We ran AM05 on C15 GdFe2 and found that its lattice constant a is 7.119 Å. As measured, it has a = 7.4 Å (C15 Laves (MgCu2 type)).
When rock-salt nickel(II) oxide is calculated with HSEsol, the spin moment of Ni is 1.66 μB. In the lab, NiO (Fm-3m) shows an ordered moment of 1.9 μB (rhombohedrally distorted rocksalt, antiferromagnetic, for Ni, 7.7 K, neutron powder diffraction).
We ran r2SCAN on the sodium cobalt oxide Na7Co2O6 in C2/c, no. 15 and found that its spin moment of Co is 2.48 μB and its spin moment of O is 0.26 μB.
We ran G0W0 from HSE06 on bismuth oxyselenide in I4/mmm, no. 139 (at the r²SCAN equilibrium geometry) and found that its computed least direct gap is 2.32 eV.
We ran LDA on ε-cobalt monosilicide and found that its formation energy is -0.8 eV/atom. Experiment gives it a formation enthalpy of -24 kcal/mol (FeSi type).
We ran optB86b-vdW on potassium triniobate in Cmcm, no. 63 (remark: without LO-TO splitting) and found that its highest zone-center phonon is 968 cm-1.
We ran PBE on indium niobate in P2/c, no. 13 and found that its isotropic shear modulus is 59.2 GPa, its isotropic Young's modulus is 158 GPa, its isotropic Poisson's ratio is 0.336, its elastic constant C11 is 237 GPa, its elastic constant C12 is 130 GPa and its elastic constant C13 is 134 GPa.
When the cesium mercury tin sulfide Cs2HgSn3S8 in P212121, no. 19 is calculated with B3LYP (remark: it relaxed far from the starting structure), the computed band gap is 3.1 eV. When it is measured, the band gap is 2.72 eV (orthorhombic).
We ran G0W0 from r2SCAN, plus r2SCAN's shift by spin-orbit coupling on chalcopyrite ZGP in I-42d, no. 122 (at the r²SCAN equilibrium geometry) and found that its computed least direct gap is 2.09 eV. In experiments on it, the smallest direct gap is 2.34 eV (chalcopyrite, 298 K, at Gamma).
We ran rev-vdW-DF2 on rutile lead(IV) oxide and found that its volume is 15 Å³/atom. Measurements on it find a volume of 13.88 Å³/atom (diffraction).
We ran MS2 on marcasite-type ruthenium diphosphide and found that its lattice constant a is 5.109 Å, its lattice constant b is 5.915 Å and its lattice constant c is 2.870 Å. When RuP2 (Pnnm) is measured, a = 5.117, b = 5.891, c = 2.871 Å (diffraction, on the paper's own axes).
We ran SCAN on CuSiO3·H2O in R-3, no. 148 and found that its isotropic shear modulus is 44.9 GPa, its isotropic Young's modulus is 117 GPa, its isotropic Poisson's ratio is 0.307, its elastic constant C11 is 161 GPa, its elastic constant C12 is 74.7 GPa and its elastic constant C13 is 64.2 GPa.
We ran HSEsol on calcium magnesium silicide in Pnma, no. 62 and found that its volume is 22 Å³/atom. Measurements on it find a volume of 22.93 Å³/atom (296 K, diffraction).
When Ca3Cr2Si3O12 in Ia-3d is calculated with vdW-DF2, the lattice constant a is 12.243 Å. As measured, it has a = 11.95 Å (uvarovite (garnet, S1_4)).
When melonite (nickel ditelluride) is calculated with HSEsol, the magnetic moment is 0.1 μB/atom.
We ran r2SCAN+rVV10 on rutile-type chromium dioxide and found that its longitudinal speed of sound is 9.23 km/s, its transverse speed of sound is 4.96 km/s and its Debye temperature is 766 K.
When Ho-211 (BaHo2CuO5) is calculated with revPBE+D3 (remark: 4f moments left out), the spin moment of Cu is 0.55 μB.
We ran LDA on YNiC2 in Amm2 and found that its volume is 12 Å³/atom.
When potassium iodide in Fm-3m, no. 225 is calculated with r2SCANh, the bulk modulus is 12 GPa. Experimentally, it has a bulk modulus of 12.15 GPa (295 K, adiabatic).
We ran PBEsol on 6H-Ba3ZnSb2O9 and found that its lattice constant a is 5.831 Å and its lattice constant c is 14.470 Å. In the lab, it shows a = 5.854, c = 14.45 Å (diffraction).
We ran r2SCAN+D4 on cubic BZO in Pm-3m, no. 221 and found that its volume is 15 Å³/atom. When it is measured, the volume is 14.73 Å³/atom (diffraction).
When CsCl-type TiOs is calculated with optB88-vdW, the formation energy is -0.8 eV/atom.
We ran PBE on Ruddlesden–Popper Sr3Ti2O7 and found that its computed band gap is 1.9 eV. In experiments on it, the band gap is 3.2 eV (layered perovskite).
We ran MS2 on ThCr2Si2-type LaPd2As2 and found that its longitudinal speed of sound is 4.49 km/s, its transverse speed of sound is 2.25 km/s and its Debye temperature is 280 K. In experiments on it, the Debye temperature is 261 K (ThCr2Si2 type, collapsed tetragonal, calorimetric).
When C54 titanium disilicide in Fddd, no. 70 is calculated with BEEF-vdW, the elastic constant C33 is 410 GPa, the elastic constant C44 is 71.4 GPa and the elastic constant C66 is 118 GPa.
When MoSi2-type Hf2Cu in I4/mmm is calculated with BLYP, the formation energy is -0.2 eV/atom.
When Mg2Si in Fm-3m (on the r2SCAN structure) is calculated with r2SCAN with independent particles and G0W0's gap, at long wavelengths, the refractive index is 3.56 and the birefringence is 0.000. As measured, it has a refractive index of 4 (at 550 nm, approximate value).
When A15 Mo3Al in Pm-3n, no. 223 is calculated with BLYP, the lattice constant a is 5.026 Å. Experiment gives it a = 4.95 Å (A15).
We ran PBE on chalcopyrite silver aluminium selenide and found that its formation energy is -0.6 eV/atom.
When KAg2PS4 in I-42m, no. 121 (at the r²SCAN equilibrium geometry) is calculated with an optimally tuned hybrid with spin-orbit coupling, the computed band gap is 2.9 eV. When KAg2PS4 (I-42m) is measured, the optical gap is 2.92 eV (at an unstated temperature, from a Tauc plot).
When Bi2Ge3O9 in P63/m, no. 176 is calculated with PBE+D3, the elastic constant C33 is 73.9 GPa, the elastic constant C44 is 27.0 GPa and the elastic constant C66 is 41.0 GPa.
We ran BLYP on dolerophanite (copper oxysulfate) and found that its formation energy is -0.9 eV/atom. Experiment gives it a formation enthalpy of -917 kJ/mol, or -1.188 eV/atom (powder, 298.15 K, HCl solution calorimetry).